DFT results

cristobalite-type boron phosphate [I-4], +0.75% biaxial strain parallel to (001)
functional: MACE-MPA-0+D3(BJ) (machine-learned potential)
lowest zone-center optical phonon frequency (negative if imaginary): 221.2 1/cm

sodium lithium scandium sulfide (NaLiSc2S4) [P4/mmm]
functional: rev-vdW-DF2
formation energy from the elements: -1.79 eV/atom

MoWS4 [P-6m2]
functional: PBE+D3(BJ)
average volume per atom: 17.3 Å^3/atom

ordered W0.25Mo0.75S2 [P-6m2]
functional: GFN1-xTB (tight binding)
remark: doubtful: it relaxed to a cell whose proportions differ from the given one's by over 8%
direction-averaged hole mass mh (harmonic mean): 0.862 m_e
Hill shear modulus: 27.14 GPa
modulus of elasticity (Hill average): 70.08 GPa
elastic tensor component C11: 163.1 GPa
elastic tensor component C12: 41.51 GPa

vacancy-ordered double perovskite cesium hexachlorostannate, (110) biaxial strain, ε∥ = -3%, ε⊥ = 0
functional: PBE
remark: without LO-TO splitting
highest-frequency Γ mode without LO–TO splitting: 285 1/cm
expt.: unstrained Cs2SnCl6 (vacancy-ordered double perovskite, Fm-3m): highest zone-centre phonon 308 cm⁻¹ (powder, Raman spectroscopy)

Fe-Pt-Pd-Ni compound FePtPdNi [Pmmm]
functional: PBE
electronic DOS in a window of about ±0.2 eV centered on the Fermi energy: 0.870 states/eV per atom
Fermi-surface average of vF: 2.986 10⁵ m/s
spin polarization near EF: -58.66 %
largest local magnetic moment (spin contribution): 3.185 μ_B

indium monoselenide (InSe), two-dimensional structure, strained +1.5% along both in-plane axes
functional: PBE
nearest-neighbor distance averaged over all atoms: 2.699 Å
distance between the outermost atomic planes: 5.312 Å
min. In–1NN distance: 2.699 Å
first-shell In bond distance (max.): 2.833 Å

magnesium silicon phosphide (MgSiP2) [R-3m]
functional: PET-MAD-S 1.6 (machine-learned potential)
formation energy from the elements: -0.27 eV/atom

titanium lead tin oxide (Ti2PbSnO6) [R-3]
functional: PBE
θD^el: 334.4 K

hafnium zirconium tin oxide (HfZrSnO6) [P3m1], pressurized to 15 GPa
functional: r2SCAN+rVV10
calculated VBM–CBM gap: 3.59 eV

titanium tantalum niobium nitride (TiTaNbN3) [C2/m]
functional: revPBE
electronic DOS in a window of about ±0.4 eV centered on the Fermi energy: 0.440 states/eV per atom

lanthanum cobalt arsenide (LaCo2As2) [I4/mmm], +3% biaxial strain parallel to (001)
functional: PBEsol
electronic DOS g(EF): 0.451 states/eV per atom
spin polarization near EF: -6.19 %
largest local magnetic moment (spin contribution): 0.861 μ_B
average in-plane stress (tensile positive): 5.556 GPa